First-principles data

compound; space group; system; functional; remark; result; experiment
ReSTe; F-43m; +2% biaxial strain in the (111) plane; DFT-r2SCAN; -; "lattice parameter a 10.23 Å; crystal density 8.585 g/cc; mean nearest-neighbour (NN) spacing 2.499 Å; shortest Re nearest-neighbour distance 2.331 Å; largest Re–ligand distance in the first coordination shell 2.334 Å; ε⊥ (normal to the (111) plane) -1.181 %"; unstrained ReSTe (F-43m): a = 10.044 Å (296 K, diffraction)
hcp iron; P63/mmc; parallel magnetic moments; MGGAC; -; "D(E) averaged from about 0.4 eV below to about 0.4 eV above EF 0.968 states/eV per atom; spin polarisation in the vicinity of the Fermi level -76.17 %; max. atomic spin moment ms 2.615 μ_B"; Fe (γ, Fm-3m): ordered moment = 0.7 μB (for Fe, neutron diffraction)
BiO2 (bismuth dioxide); P42/mnm; -; DFT-PBEsol; -; cell volume per atom 15.4 Å³/atom; BiO2 (P21/m): volume = 23.80 Å³/atom (298 K, diffraction)
SiO2 (silica); C2/m; -; DFT-PBEsol; -; formation energy per atom -2.77 eV atom⁻¹; SiO2 (phase not stated): formation enthalpy = -217.7 kcal/mol (298 K, crystalline)
MnFeCoNi; I-4m2; -; DFT-PBEsol; -; "D(E) averaged from about 0.2 eV below to about 0.2 eV above EF 1.154 states/eV per atom; mean Fermi speed 2.533 10⁵ m/s; spin polarisation in the vicinity of the Fermi level 37.54 %; G_Hill 136.6 GPa; aggregate Young's modulus Y (VRH) 345.4 GPa; elastic stiffness c11 335.8 GPa"; MnFeCoNi (Fm-3m): shear modulus = 77 GPa (polycrystal)
CdSnTe2; P4/mmm; constrained to the PbSnTe2 lattice; DFT (LDA); -; "elastic stiffness c13 11.29 GPa; elastic stiffness c33 70.44 GPa; elastic stiffness c44 15.88 GPa; νH 0.228; aggregate compressional wave velocity VP 3.048 km s⁻¹; transverse sound velocity vt of the polycrystalline aggregate 1.810 km s⁻¹"; -
C6H6BrN; P21/m; under 3 GPa; PET-OMAD-S+D3(BJ) (machine-learned potential); without LO-TO splitting; highest phonon wavenumber at q = 0 (without LO–TO splitting) 3123 cm^-1; -
defect chalcopyrite cadmium aluminum selenide; -; -0.8% (001) biaxial strain; DFT-PBEsol; -; cell volume per atom 25.1 Å³/atom; unstrained CdAl2Se4 (I-4): volume = 25.20 Å³/atom (diffraction)